Calculated properties

Calculations on CaMg2Sb2 (P-3m1, trigonal) with PBEsol yield a mean atomic volume of 27.9 Å³/atom. In the lab, CaMg2Sb2 (P-3m1) shows a volume of 28.51 Å³/atom (diffraction).